At the r²SCAN level, Bi_Se in NbCu₃SeTe₃ (R3m) (1-in-4 replacement) shows a cell parameter a of 8.311 Å, a lattice constant c of 10.36 Å, a mean dopant–neighbour distance over the 4 closest atoms of 2.703 Å and a per-atom volume change ΔV/V0 of 1.019 %.
At the GGA-PBEsol level, strontium orthosilicate(0 1 0) surface (Fddd) (slab thickness = 5.1 Å) shows a valence band maximum below the vacuum level of 5.1 eV.
At the r²SCAN level, SnMgP(1 0 0) surface (P4/nmm) (slab thickness = 17.5 Å) shows a density of states within about 0.2 eV of the Fermi energy of 0.198 states/eV per atom.
According to vdW-DF2, Au7ZnIn2Sb2 (Fmmm) has a density of states within about 0.4 eV of the Fermi energy of 0.369 states/eV per atom.
At the GGA-PBEsol level, the (010) surface of Ba2CaUO6 (P21/c) (9.1 Å film) shows an electron affinity of 3.3 eV.
According to GGA-PBEsol, Fe₃V₂Ta(1 0 1) surface (P4/mmm) (slab thickness = 10.7 Å) has a work function of 4.0 eV.
According to DD-r²SCANH, S_Se in AlCuSeTe (I2₁2₁2₁) (1-in-8 replacement) has a calculated widest gap in the density of states around EF of 1.981 eV and a calculated ε(lowest unoccupied) − ε(highest occupied) of 1.981 eV.
According to HSE, Bi_Se (4-fold site) in SnSr₂Se₄ (Ama2) (1-in-16 replacement) (remark: doubtful: it includes the strain energy of another functional's geometry) has a substitution energy of 2.8 eV.
At the r²SCAN level, neutral V_Li (site 3 of 6) in CuMnLi₁₄O₉ (P3) (25 atoms per supercell) shows a density of states within about 0.4 eV of the Fermi energy of 0.130 states/eV per atom, a spin polarization around the Fermi energy of 73.45 %, a net magnetic moment of the simulation cell (spin only) of 3 μ_B and a maximum atom-resolved spin moment of 2.807 μ_B.
In the lab, GeS2 (Fdd2) shows a volume of 24.82 Å³/atom (diffraction). According to GGA-PBEsol, germanium(IV) sulfide (Fdd2) has a V/N of 28 Å^3/atom.
At the r²SCAN level, Ir₁₂VHf₃ (P4/mmm) shows a cell parameter a of 3.907 Å and a lattice constant c of 15.66 Å.
At the DD-RSH-CAM level, Al_Se in AgSe₂NbO₇ (Cmcm) (1-in-8 replacement) shows a calculated ε(lowest unoccupied) − ε(highest occupied) of 2.764 eV, a net magnetic moment of the simulation cell (spin only) of 1 μ_B and a maximum atom-resolved spin moment of 0.637 μ_B.
According to r²SCAN, the (100) surface of SrPdMnGe2 (I-4m2) (4.3 Å film) (remark: doubtful: it includes the strain energy of another functional's geometry) has a surface energy σ of 1.1 J m-2.
According to r²SCAN+D3(BJ)-ATM, an atomically thin sheet of ReMo₂WSe₈ (Pm) (2L) has a density of states within about 0.2 eV of the Fermi energy of 0.416 states/eV per atom.
According to GGA-PBEsol, neutral Cᵢ in Au₃Ni (P4/mmm) (32 atoms per supercell) (remark: doubtful: the average over energy may be far from the value at the Fermi level itself, and can even change the other way) has a density of states within about 0.4 eV of the Fermi energy of 0.559 states/eV per atom.
At the r²SCAN+D3(BJ) level, ordered Ta₀.₅Nb₀.₅W₂(112̄0) surface (P3̄m1) (slab thickness = 9.0 Å) shows a density of states within about 0.2 eV of the Fermi energy of 0.658 states/eV per atom.